At the r2SCAN+rVV10 level, triclinic Si4O5(BO3)2 (space group P1) shows a formation energy of -2.87 eV per atom.
According to r2SCAN+rVV10, triclinic (CPSF6)(C2PF6)(C2SF6)14 (space group P1) has a density of 2.43 g/cm³, an energy above competing phases of 566 meV/atom and a cohesive energy of 3.81 eV/atom.
At the RPBE level, the (010) facet of orthorhombic LaCoAl2 (space group Cmcm) (remark: relaxed again to a volume 8% larger than its try's) shows an adsorption energy of N by RPBE of -1.25 eV.
At the r2SCAN level, monoclinic Eu2MoO6 (space group C2/c) shows a bulk modulus of 110 GPa.
At the r2SCAN level, Ba2(SO4)2·H2O (space group P21) shows a density of 3.97 g/cm³ and a cohesive energy of 4.79 eV/atom.
At the PBEsol level, trigonal CsSc3Zr2N6 (space group P-3m1) shows a bulk modulus of 165 GPa.
According to r2SCAN+rVV10, CsSi3P2 (space group Cmc21) has a computed least direct gap of 1.34 eV.
At the r2SCAN level, AcP (space group Fm-3m) shows a formation energy of -1.75 eV per atom.
At the r2SCAN level, orthorhombic TaNiB2 (space group Cmcm) shows a volume of 9.4 Å³ per atom. Experiment gives TaNiB2 (Pnma) a volume of 9.58 Å³/atom (diffraction).
At the r2SCAN level, monoclinic Ag3CrF6 (space group C2/c) shows a density of 6.00 g/cm³, an energy above competing phases of -3 meV/atom and a cohesive energy of 3.71 eV/atom.
At the r2SCAN level, the (0001) facet of rhombohedral Na2La2Cd4As2Se3S2 (space group R3m) shows a surface energy of 0.39 J/m².
According to r2SCAN, orthorhombic Sc6Co2Ga (space group Immm) has a shear modulus of 40 GPa and a Young's modulus of 102 GPa.